DFT results

Q: What does r²SCAN give for Ge5C3 (P-43m)?
A: The minimum optical phonon frequency ω_min at the Γ point (imaginary modes negative) is 147.7 cm⁻¹.

Task: estimate the AK13 result for FrKMnF5 (Pmmm) (sheared by +5.4% between the [001] and [100] axes).
Answer: net magnetization 0.00 μB/atom

When TiAl2 (Cmmm) at ambient pressure is measured, the volume is 16.09 Å³/atom (diffraction).
Task: estimate the PBEsol result for TiAl2 (Cmmm) (at 3 GPa).
Answer: average volume per atom 15.2 Å^3/atom

Task: estimate the vdW-DF-cx result for NbCoSe2 (P-4m2).
Answer: density of electronic states g(E) within roughly 0.2 eV on either side of the Fermi level 0.758 states/eV per atom, average Fermi velocity 1.626 10⁵ m/s, spin polarization near E_F -1.55 % and largest single-site spin moment (m_max) 0.305 μ_B

Task: estimate the r2SCAN+D3(BJ) result for C8H4N2S2 (P21/c) (at 4 GPa).
Answer: longest H–neighbour distance in the first coordination sphere 1.079 Å and ΔV/V -15.17 %

Task: estimate the MGGAC result for cubic Hf3N4 (uniaxial strain ∥ [111]: -2.4%).
Answer: hole effective mass (harmonic mean over directions) 0.546 m_0

When SiC (P3m1) is measured, the volume is 10.35 Å³/atom (diffraction).
Task: estimate the r²SCAN result for 14H-SiC (P3m1).
Answer: average volume per atom 10.3 Å^3/atom

Q: What does r²SCAN give for TiV2NbO8 (P2/m) (at 7.5 GPa)?
A: The average volume per atom is 10.3 Å^3/atom.